Computed values

DFT (PBEsol) predicts that the (11-20) surface of Mg2PCl [P-6m2] (6.7 Å film) has a surface energy of 0.36 J/m².
When BiNa3 (P63/mmc) is measured, the band gap is 0.36 eV (film, 1 layer, 5 K, scanning tunnelling spectroscopy). HSE06 hybrid DFT gives a hexagonal BiNa3(0001) slab [P63/mmc, #194] (14.4 Å slab) a theoretical smallest direct gap of 0.458 eV.
DFT-LDA predicts that a WCoP(010) slab [Pnma, #62] (5.6 Å slab) has a work function of 5.15 eV.
RPBE predicts that an ordered CdSe0.5Te0.5(11-20) slab [P3m1, #156] (6.8 Å slab) (remark: doubtful: it includes the strain energy of another functional's geometry) has a surface energy of 0.12 J/m².
rVV10 predicts that a nanosheet of 2H-WTe2 [P63/mmc, #194] (layer count 2) has an ionization potential of 4.79 eV.
DFT-LDA predicts that a RbAsF6(11-20) slab [R-3, #148] (11.4 Å slab) has an electron affinity of 4.15 eV.
PET-MAD-S 1.6 (machine-learned potential) predicts that Ta2NbTe6 [C2/m] has a volume of 28.4 Å³ per atom.
DFT (PBEsol) predicts that an Al2B3As5(11-20) slab [R3m, #160] (3.6 Å slab) has a theoretical smallest direct gap of 1.476 eV.
In the lab, Mg2SiO4 (Pnma) shows an optical gap of 8.4 eV (optical absorption and reflectivity). DFT (PBEsol) predicts that Mg2SiO4 [Pbam, #55] has a theoretical smallest direct gap of 4.562 eV.
DFT (PBE) gives a neutral sulfur vacancy in a sheet of TaS2 (36-atom simulation cell) a density of states within about 0.4 eV of the Fermi level of 0.317 states/eV per atom.
Measurements on MoS2 (P63/mmc) find an electron affinity of 4 eV. r2SCAN+rVV10 predicts that a nanosheet of 3R-MoS2 [R3m, #160] (1-layer-thick film) has an electron affinity of 4.23 eV.
DFT (PBEsol) predicts that a substitutional titanium impurity at the aluminum site (site 1 of 2) in ordered In0.5Ga0.5AlSe3 [P1, #1] (16.7% Ti-doped) has a lattice constant a of 6.738 Å, a lattice constant b of 6.747 Å, a lattice constant c of 6.804 Å, a mean distance from the doped site to its 4 nearest neighbours of 2.449 Å and a change in volume per atom of 0.601 %.
DFT (PBEsol) gives the (110) surface of OsRuAl4 [C2/m] (8.8 Å film) a mean distance to the nearest neighbour of 2.540 Å, a distance between the film's outermost nuclei of 7.807 Å and a shortest distance between two atoms of 2.505 Å.
DFT (PBEsol) predicts that Ti2NiCoCa6O12 [R32, #155] has a net magnetic moment of 0.23 μB per atom.
optB88-vdW gives Ti5HfN6 [C2/m, #12] (remark: doubtful: it includes the strain energy of another functional's geometry) a formation energy of -2.03 eV per atom.
DFT (PBE) predicts that Li8SbAsV2O12 [C2, #5] (remark: not the ground state) has a net magnetic moment of 0.17 μB per atom.